Calculated properties

## thorium digermanide (space group I4₁/amd)
DFT-r2SCAN results
volume: 23 Å³ per atom

## GaAlAs2 (space group P1), Mg substituting for Al (site 1 of 3), 1 in 6
DFT-PBE results
remark: doubtful
substitution energy: 0.8 eV

## MgO₄Zn₃ (space group Pm3̄m), neutral Fᵢ center, 32-atom cell
HSE06@PBE results
calculated widest gap near the Fermi level: 2.558 eV
calculated gap between filled and empty levels: 2.558 eV
net spin moment of the cell: 1 μB
largest spin moment on one atom: 0.308 μB
measured: MgO4Zn3 (alloy, P63mc): band gap 3.83 eV (film, optical absorption)

## theta-aluminum oxide(001) (space group C2/m), 22.0 Å film
DFT-r2SCAN results
calculated smallest direct gap: 3.709 eV
measured: bulk Al2O3 (α, R-3c): band gap 8.7 eV (single crystal)

## F₂NaRb (space group P4/mmm)
PET-MAD-S 1.6 (machine-learned potential) results
lowest optical phonon at the zone centre (negative if imaginary): -131.4 cm⁻¹

## Cl₂HfN₂Ti (space group P2₁/m), 2D form, 1 layer
revPBE results
calculated band gap: 1.1 eV

## rock-salt RbCl (space group Fm-3m), (001) surface, 13.1 Å film
PBE0@PBE results
calculated band gap: 6.8 eV
measured: bulk RbCl (NaCl structure, Fm-3m): band gap 8.5 eV

## CGe₂Si₃(100) (space group I4̄m2), 7.2 Å film
DFT-PBEsol results
surface energy: 1.0 J/m²

## bismuth telluride iodide (space group P3m1), 2D form, 1 layer
PBE+D4 results
remark: doubtful
electron affinity: 3.9 eV

## BaMg2Pb2 (space group P4/nmm), (100) surface, 9.9 Å film
DFT-PBE results
remark: doubtful: it includes the strain energy of another functional's geometry
surface energy: 0.5 J/m²

## GePt₂Si (space group P2₁)
PET-MAD-S 1.6 (machine-learned potential) results
remark: doubtful; without LO-TO splitting
top optical phonon: 371 cm⁻¹

## V2NbN3 (space group P-62m)
DFT-PBE results
remark: doubtful: it includes the strain energy of another functional's geometry
energy of formation: -1.0 eV per atom

## Al₄CuPt(101) (space group P4/mmm), 6.7 Å film
DFT-r2SCAN results
density of states within about 0.2 eV of the Fermi level: 0.316 states/eV per atom

## IrNbTa₂ (space group Fm3̄m), Hf_Nb center, 1 in 8
PET-MAD-S 1.6 (machine-learned potential) results
substitution energy: 0.7 eV

## TlBi2 (space group P6/mmm), neutral Bi vacancy, 36-atom cell
rSCAN results
density of states within about 0.4 eV of the Fermi level: 0.421 states/eV per atom

## In4Te2SeS, sheet
PBE+D3(BJ) results
remark: doubtful
electron affinity: 4.1 eV

## AsCd₂Cl(112̄0) (space group R3m), 8.8 Å film
DFT-PBEsol results
mean distance to the nearest neighbour: 2.545 Å
distance between the film's outermost nuclei: 7.755 Å
shortest distance between two atoms: 2.505 Å

## quartz-type germania
MS2 results
calculated smallest direct gap: 4.012 eV
measured: band gap 6.6 eV (hexagonal, quartz type)

## CaAgNiP2 (space group I-4m2)
DFT-PBE results
remark: doubtful: it includes the strain energy of another functional's geometry
energy of formation: -0.5 eV per atom

## As₄CdGe₂Mg (space group I4̄)
DFT (LDA) results
remark: doubtful: the gap is so narrow that the bands may be crossed or inverted
calculated band gap: 0.1 eV

## Ba₂H₆Pt (space group Cmce)
DFT-HSE06 results
calculated band gap: 2.6 eV

## silicon carbide (space group Pmma)
MACE-MPA-0 (machine-learned potential) results
energy of formation: 0.2 eV per atom
measured: SiC (β, cubic, F-43m): formation enthalpy -65.3 kJ/mol (298 K)

## O₆ReW (space group P4/mmm), neutral Cuᵢ center, 32-atom cell
DFT-PBE results
density of states within about 0.4 eV of the Fermi level: 0.256 states/eV per atom

## Bi₂Sb₄Se₃Te₆, 2D form
DFT-r2SCAN results
ionization potential: 5.3 eV

## kesterite-type CZTSe
BLYP results
remark: doubtful: it includes the strain energy of another functional's geometry
energy of formation: -0.4 eV per atom
measured: formation enthalpy -392 kJ/mol, or -0.5079 eV/atom (calorimetry of direct synthesis from the elements)

## HInO₂(100) (space group Pmn2₁), 8.2 Å film
DFT-PBEsol results
distance between the film's outermost nuclei: 6.828 Å
shortest distance between two atoms: 1.067 Å

## GaIn₃N₄ (space group P4̄3m)
DFT-PBEsol results
energy of mixing from InN and GaN in the F-43m structure: 30.23 meV/atom

## SrSnP (space group P4/nmm)
DFT-r2SCAN results
density of states within about 0.4 eV of the Fermi level: 0.254 states/eV per atom

## Al₂Co (space group P3̄m1)
CHGNet 0.3.0 (machine-learned potential) results
volume: 14 Å³ per atom

## 1T-PtSe2 (space group P-3m1), sheet, 2 layers
DFT-PBEsol results
electron affinity: 4.6 eV

## InN₄Sc₂Y (space group R3m)
revPBE results
calculated band gap: 0.8 eV

## Cd3Hg2Te5 (space group I-4m2), (100) surface, 6.9 Å film
PBE+D4 results
remark: doubtful: it includes the strain energy of another functional's geometry
surface energy: 0.3 J/m²